DFT results

* Fr₃TeS (P6̄): DFT (PBEsol) mean clamped-ion dielectric constant 4.516, long-wavelength index of refraction (isotropic average) 2.125
* LaNbS₄ (P2/c): r2SCAN+D3(BJ) mean clamped-ion dielectric constant 8.958, long-wavelength index of refraction (isotropic average) 2.993
* SrBi2O6 (P-31m): r2SCAN+D4 mean clamped-ion dielectric constant 4.058, long-wavelength index of refraction (isotropic average) 2.014
* Sr2GeO4 (Ama2): r2SCAN+D3(BJ) mean clamped-ion dielectric constant 3.171, long-wavelength index of refraction (isotropic average) 1.781
* LiAgGa2Se4 (I-42m): r2SCAN meta-GGA (remark: doubtful) mean clamped-ion dielectric constant 6.390, long-wavelength index of refraction (isotropic average) 2.528
* TlHF₂ (R3̄m): r2SCAN meta-GGA mean clamped-ion dielectric constant 2.375, long-wavelength index of refraction (isotropic average) 1.541, birefringence Δn (ne − no) -0.021
* SrCa₂PbTe₂Se₂ (P2/m): DFT (PBEsol) mean clamped-ion dielectric constant 7.753, long-wavelength index of refraction (isotropic average) 2.784
* CsMg₄PAs₂ (P4/mmm), under an applied pressure of 4.5 GPa: r2SCAN+D3(BJ) (remark: doubtful) mean clamped-ion dielectric constant 6.722, long-wavelength index of refraction (isotropic average) 2.593
* β-CuAlO₂: DFT (PBEsol) (remark: doubtful) mean clamped-ion dielectric constant 4.829, long-wavelength index of refraction (isotropic average) 2.197; vs experiment: CuAlO2 (R-3m): electronic permittivity = 3.6 (single crystal, along c, refractive index from interference fringes)
* ScRhZn₄ (F4̄3m), uniaxially strained by +2.4% along [001]: r2SCAN meta-GGA (remark: doubtful) mean clamped-ion dielectric constant 28.09, long-wavelength index of refraction (isotropic average) 5.300
* KNaZnTe₂ (I4̄m2): DFT (PBEsol) (remark: doubtful) mean clamped-ion dielectric constant 6.857, long-wavelength index of refraction (isotropic average) 2.619
* zinc-blende BeS (F-43m), at 4.5 GPa: DFT (PBEsol) mean clamped-ion dielectric constant 5.465, long-wavelength index of refraction (isotropic average) 2.338, birefringence Δn (ne − no) 0.000
* CdHgC₄N₄Se₄ (I4̄): DFT (PBEsol) mean clamped-ion dielectric constant 3.693, long-wavelength index of refraction (isotropic average) 1.922, birefringence Δn (ne − no) -0.083
* CsRbO₂ (C222₁): DFT (PBEsol) mean clamped-ion dielectric constant 3.127, long-wavelength index of refraction (isotropic average) 1.768
* In₃GaAlP₅ (Cm): r2SCAN+D3(BJ)-ATM mean clamped-ion dielectric constant 9.088, long-wavelength index of refraction (isotropic average) 3.015
* Ca₆SeTeS₄ (C2): DFT (PBEsol) mean clamped-ion dielectric constant 5.647, long-wavelength index of refraction (isotropic average) 2.376